Simulation summary

According to HSE06, B1 InSb has a density of states within about 0.2 eV of the Fermi energy of 0.529 states/eV per atom and a mean carrier speed at the Fermi energy of 11.74 10⁵ m/s.
According to PBEsol, La8Pd2Se2S3O [C2/m] (at 4.5 GPa) has a density of states within about 0.4 eV of the Fermi energy of 0.555 states/eV per atom.
At the PBEsol level, WRu4 [I4/m, No. 87] shows a C33 of 489.7 GPa, a C44 of 226.9 GPa, a Poisson's ratio ν_H in the Hill approximation of 0.279, an isotropic aggregate V_P of 6.348 km/s, an isotropic aggregate V_S of 3.516 km/s and a θ_D from elastic constants of 485.6 K.
At the PBEsol level, MnNi7 [R-3m, No. 166] (with the lattice vectors of MnPd7) shows a C13 of -3.80 GPa, a C33 of 79.19 GPa, a C44 of 31.29 GPa, a maximum atom-resolved spin moment of 4.090 μB, a Poisson's ratio ν_H in the Hill approximation of 0.010 and an isotropic aggregate V_P of 3.192 km/s.
At the r²SCAN level, c-Hf3N4 (under uniaxial strain of +2.4% in the [111] direction) shows an electron effective mass of 0.41 m₀.
According to PBEsol, wurtzite ZnTe [P63mc] (started as wurtzite) has a calculated minimum vertical band gap of 1.266 eV. Measurements on ZnTe (P63mc) find a band gap of 2.3 eV (nanostructure, micro-photoluminescence of single nanowires at room temperature).
According to r²SCAN, SnCd4Se4Te [R3m] (+0.8% biaxial strain in the (0001) plane) has a (0001) out-of-plane strain of -0.735 %.
According to LDA, Sr2UCdO6 [Fm-3m, No. 225] has a calculated energy gap of 1.80 eV.
According to LDA, RbMnP [P4/nmm, No. 129] (remark: doubtful: this method may have relaxed the cell to another structure than the given one) has a cell volume per atom of 25.2 A^3/atom.
At the LDA level, VClBr3 [Pmn21, No. 31] shows a density of states within about 0.2 eV of the Fermi energy of 0.957 states/eV per atom, a spin polarisation near the Fermi level of 100 % and a maximum atom-resolved spin moment of 1.041 μB.
At the MACE-MPA-0 (machine-learned potential) level, Ta3NbC5 [Cm] shows a cell volume per atom of 12.3 A^3/atom.
At the rev-vdW-DF2 level, HfSn2Se6 [R-3] (+2% biaxial strain in the (0001) plane) shows a density of states within about 0.2 eV of the Fermi energy of 0.310 states/eV per atom, a strain energy per atom of 5.703 meV atom⁻¹ and an average in-plane stress (tensile positive) of 1.633 GPa.
At the HSE06 level, RbNbP2O8 [C2/m, No. 12] shows a formation energy per atom of -2.59 eV per atom.
At the PBEsol level, MgMnTeO6 [P312, No. 149] (4 GPa) (remark: not the ground state) shows an a-axis length of 4.942 Å, a unit-cell edge length c of 4.445 Å, a density ρ of 5.347 g/cm³, a mean nearest-neighbour distance of 1.915 Å, a smallest first-neighbour distance of magnesium of 2.114 Å and a maximum first-shell bond length around magnesium of 2.114 Å.
According to rev-vdW-DF2, Po3P2 [R-3m, No. 166] has a cell volume per atom of 27.8 A^3/atom.
According to MACE-MPA-0 (machine-learned potential), Fe13Ge3 [Pm-3m] (+1.5% biaxial strain in the (001) plane, other dimensions held) has a strain energy per atom of 6.441 meV atom⁻¹ and an average in-plane stress (tensile positive) of 5.516 GPa.
According to rVV10, C26H18Se2 [P-1, No. 2] (remark: doubtful: the cell isn't fully relaxed) has a directionally averaged hole effective mass (harmonic mean) of 3.861 m₀.
At the SG4 level, NbRuCu [I4mm, No. 107] (remark: without LO-TO splitting) shows an ω_max(Γ) of 242 1/cm.
According to WC, Zn2Hg4SSe5 [P3m1] has a cell volume per atom of 26.2 A^3/atom.
According to r²SCAN, LiHTe [Pmc21, No. 26] (remark: doubtful) has an electron effective mass of 0.55 m₀.
According to PET-MAD-S 1.6 (machine-learned potential), AlTiPt6 [P4/mmm, No. 123] has a Hill shear modulus of 94.49 GPa, a Hill-averaged Young's modulus of 244.4 GPa, a C11 of 305.3 GPa, a C12 of 141.3 GPa, a C13 of 144.3 GPa and a C33 of 303.5 GPa.
According to r²SCAN, AuPbBi [P3m1] (+2% biaxial strain in the (0001) plane) has a cell volume per atom of 30.0 A^3/atom.
At the r²SCAN level, Lu2GaSi2 [Immm, No. 71] shows a formation energy per atom of -0.71 eV per atom.
According to r²SCAN, CsGaBr6 [P1, No. 1] has a density ρ of 3.529 g/cm³, a mean nearest-neighbour distance of 2.531 Å, an a-axis length of 6.706 Å, a b-axis lattice constant of 6.903 Å, a unit-cell edge length c of 7.684 Å and a mean Cs-site bond distance (CN = 10) of 3.889 Å.
At the LDA level, La4BiS7 [P-4m2, No. 115] (2 GPa) shows a density of states within about 0.4 eV of the Fermi energy of 0.214 states/eV per atom.
At the PBEsol level, Na2MnSnS4 [I-4] shows a magnetic moment per atom of 0.00 μB/atom.
According to r2SCAN-L, B2Al2NP3 [P3m1, No. 156] (under uniaxial strain of -0.5% in the [11-20] direction) has a density of states within about 0.2 eV of the Fermi energy of 0.044 states/eV per atom.
According to r2SCAN+SOC, Mg2PtPd3 [Cmmm, No. 65] has a density of states within about 0.2 eV of the Fermi energy of 0.429 states/eV per atom.
According to PBEsol, MnAl12 [Im-3, No. 204] (under uniaxial strain of +0.75% in the [111] direction) has a cell volume per atom of 15.8 A^3/atom.
According to PBEsol, α-quartz SiO2 [P3121, No. 152] has a calculated minimum vertical band gap of 5.991 eV. In the lab, SiO2 (P42/mnm) shows an optical gap of 8.75 eV (single crystal, 290 K, optical absorption threshold).
According to PET-MAD-S 1.6+D3(BJ) (machine-learned potential), MgZn3S3Te [P3m1, No. 156] has a Hill shear modulus of 27.26 GPa, a Hill-averaged Young's modulus of 71.59 GPa, a C11 of 102.5 GPa, a C12 of 47.82 GPa, a C13 of 39.28 GPa and a C33 of 116.6 GPa.
At the PBEsol+D3(BJ) level, In8Pb2AsP3 [Pm, No. 6] shows a calculated energy gap of 0.00 eV.